formula  symmetry  case  measured  method  remark  result
Pb4F7I  Cmcm, orthorhombic  neutral vacant lead site (4-fold site), simulation box of 24 atoms  -  r2SCAN  doubtful: the moment doesn't fit the electron count, so bands are partly filled on this k-mesh  calculated widest gap in the density of states around EF 3.977 eV; calculated E_gap (HOMO-LUMO) 0.000 eV
ordered Cd0.5Zn0.5Se0.25Te0.75  P-4m2, tetragonal  bismuth dopant on a tellurium site (next to 4 Cd), 1 out of 12  -  r2SCAN  doubtful  calculated widest gap in the density of states around EF 0.609 eV
Zn2SnSe4  I-4  -  -  r2SCAN  -  calculated widest gap in the density of states around EF 1.261 eV; calculated E_gap (HOMO-LUMO) 1.261 eV
Sc3InAl2N6  P-3m1, trigonal  neutral aluminum-on-scandium antisite defect (site 2 of 2), simulation box of 48 atoms  -  AK13  -  calculated widest gap in the density of states around EF 1.935 eV; calculated E_gap (HOMO-LUMO) 1.935 eV
BS2  P21/c, monoclinic  -  -  HSE06+D3(BJ)  -  calculated widest gap in the density of states around EF 3.207 eV; calculated E_gap (HOMO-LUMO) 3.207 eV
KZn2BO3Br2  R32, rhombohedral  neutral vacant boron site, simulation box of 36 atoms  undoped KZn2BO3Br2 (R32): optical gap = 5.93 eV (UV absorption)  DD-r2SCANH  doubtful  calculated widest gap in the density of states around EF 2.697 eV
Mg5ZnO6  P4/mmm  -  -  DSH  -  calculated widest gap in the density of states around EF 6.745 eV; calculated E_gap (HOMO-LUMO) 6.745 eV
ordered In0.75Al0.25P0.875Sb0.125  R3m, rhombohedral  -  -  HSE06  -  calculated widest gap in the density of states around EF 0.207 eV; calculated E_gap (HOMO-LUMO) 0.207 eV
ordered Sn0.0625Si0.4375Ge0.5  Amm2, orthorhombic  neutral tin-on-silicon antisite defect (site 3 of 4), simulation box of 48 atoms  -  CAM-B3LYP  -  calculated widest gap in the density of states around EF 3.625 eV; calculated E_gap (HOMO-LUMO) 3.625 eV
ordered CdS0.5Se0.5  P-1, triclinic  chlorine dopant on a sulfur site (site 1 of 2), 1 out of 9  -  HSE06  -  calculated widest gap in the density of states around EF 0.687 eV; calculated E_gap (HOMO-LUMO) 0.000 eV
Ba6ZrO8  I4/mmm, tetragonal  -  -  v2-sregTM  -  calculated widest gap in the density of states around EF 2.528 eV; calculated E_gap (HOMO-LUMO) 2.528 eV
KCuS  Pnma, orthorhombic  cadmium dopant on a copper site, 1 out of 8  -  HSE06  -  calculated widest gap in the density of states around EF 1.658 eV; calculated E_gap (HOMO-LUMO) 0.602 eV; total magnetization of the cell 1 μ_B; largest local magnetic moment (spin contribution) 0.162 μ_B
AgCd2GaSe4  I-42m, tetragonal  arsenic dopant on a selenium site, 1 out of 16  undoped AgCd2GaSe4 (phase not stated): band gap = 1.74 eV (77 K, approximate value)  CAM-B3LYP  doubtful  calculated widest gap in the density of states around EF 3.032 eV
VAl2B2O7  R32, rhombohedral  -  -  HSE06  -  calculated widest gap in the density of states around EF 3.556 eV; calculated E_gap (HOMO-LUMO) 3.556 eV; largest local magnetic moment (spin contribution) 2.486 μ_B
Ba2V3O9  P21  Ti substituting for V (site 3 of 3), 1 in 6  -  PBEsol  doubtful  calculated widest gap in the density of states around EF 1.982 eV
MgSc6HfN8  C2/m, monoclinic  neutral vacant nitrogen site (next to 1 Mg and 5 Sc), simulation box of 48 atoms  -  HSE06  -  calculated widest gap in the density of states around EF 0.922 eV; calculated E_gap (HOMO-LUMO) 0.000 eV